Computed values

formula	space group	system	theory	remark	result	observed
BiSbSeTe2	R3m	-	PBEsol+D3(BJ)+SOC	doubtful: it includes the strain energy of another functional's geometry	formation enthalpy -0.20 eV/atom	-
stannite Cu₂CdSnTe₄	-	Cu-site Pd, 1/8 substitution	PBEsol0	-	largest on-site spin moment 0.505 μB	-
NiRu	P4/mmm	-	r2SCAN	-	lattice parameter a 2.570 Å; c 3.656 Å; crystal density 10.98 g/cm³; mean NN distance 2.570 Å; shortest interatomic distance d_min 2.570 Å	-
(101) L10 TiGa surface	-	9.1 Å thick film	PW91	-	electronic density of states near the Fermi level (within about 0.2 eV) 1.055 states/eV per atom	-
MoW₂Te₆	-	2D slab	HSE06	doubtful: it includes the strain energy of another functional's geometry	mixing enthalpy ΔH_mix with respect to MoTe₂ and WTe₂ in the same 2D structure -1.282 meV atom⁻¹	-
MgYAg	P31m, no. 157	Ag-site Au (9-fold site), 1/9 substitution	r2SCAN	-	lattice parameter a 7.615 Å; c 4.188 Å; mean distance between the dopant and its 9 nearest neighbours 3.017 Å; atomic volume change ΔΩ/Ω_0 -0.427 %	-
(001) rock salt HfN surface	-	4.5 Å thick film	rev-vdW-DF2	doubtful: it includes the strain energy of another functional's geometry	surface energy per unit area 1.89 J m-2	-
Co3NiSi8	C2/m	neutral Co vacancy (site 1 of 2), 36-atom cell, from the pure elements	LDA	doubtful: it includes the strain energy of another functional's geometry	formation energy 2.87 eV	-
Ba₂SrHf₂TiO₉	Cmmm, no. 65	-	MACE-MPA-0 (machine-learned potential)	-	Debye characteristic temperature from elastic data 504.7 K	-
MgO	Fm-3m	(110) surface, 10.5 Å film	PBE+D3(BJ)	doubtful: it includes the strain energy of another functional's geometry	surface energy per unit area 2.65 J m-2	MgO (Fm-3m): mean surface energy = 1 J/m² (298 K, in vacuum or inert gas)
3R-TaS₂	-	2D slab, 4-layer slab	LDA	-	electronic density of states near the Fermi level (within about 0.2 eV) 0.749 states/eV per atom	-
TlInTe₅	I-4, no. 82	neutral H at an interstitial site, supercell size: 28 atoms	PBEsol	-	largest displacement magnitude among host-lattice atoms 0.213 Å	-
Hf2CuZnSi4	P-4m2	Ga substituting for Zn, 1 in 4	MACE-MPA-0 (machine-learned potential)	-	substitution energy 0.06 eV	-
cubic SrF2	Fm-3m	-	rSCAN	-	calculated bandgap energy 7.52 eV	-
(111) CaCl₂ surface	Fm-3m, no. 225	3.8 Å thick film	PBEsol	-	calculated minimum direct band gap 5.202 eV	bulk CaCl2 (Pnnm): band gap = 10.5 eV (single crystal, XPS and quantum yield)
CdZnCl2Br2	Cm	-	PBE+D3(BJ)	-	V/N 25.3 A^3/atom	-
WGeSi	Cmcm	As substituting for Si, 1 in 12	vdW-DF-cx	doubtful: it includes the strain energy of another functional's geometry	substitution energy 1.07 eV	-
Hf₃TaNb₂N₆	P3m1, no. 156	N-site S (site 1 of 6), S doping level: 5.56%	r2SCAN	-	electronic density of states near the Fermi level (within about 0.4 eV) 0.300 states/eV per atom	-
PbSiGe2	R3m	(11-20) surface, 6.2 Å film	PBEsol	-	mean NN distance 2.529 Å; film thickness (nucleus to nucleus) 5.095 Å; shortest interatomic distance d_min 2.430 Å	-
GeSe₂	I-42d, no. 122	-	PBE	-	lattice parameter a 6.044 Å; c 9.648 Å; crystal density 4.346 g/cm³; mean NN distance 2.402 Å; shortest interatomic distance d_min 2.402 Å	a = 5.731, c = 9.691 Å (powder X-ray diffraction); GeSe2 (amorphous): density = 4.22 g/cm³
RbBiO₃	Pm-3m, no. 221	-	MACE-MPA-0 (machine-learned potential)	-	isotropic aggregate V_P 4.405 km/s; aggregate shear-wave velocity V_S 2.606 km/s; Debye characteristic temperature from elastic data 337.1 K	-
(11-20) CuCrS₂ surface	R3m, no. 160	3.5 Å thick film	PBE	-	E_vac − E_F 4.74 eV	-
Mg₆HgSn	P4/mmm, no. 123	neutral Sn vacancy, supercell size: 32 atoms	BLYP	-	electronic density of states near the Fermi level (within about 0.4 eV) 0.389 states/eV per atom	-
zinc blende AlP	-	P-site As, 1/27 substitution	PBE	-	substitution energy 0.36 eV	-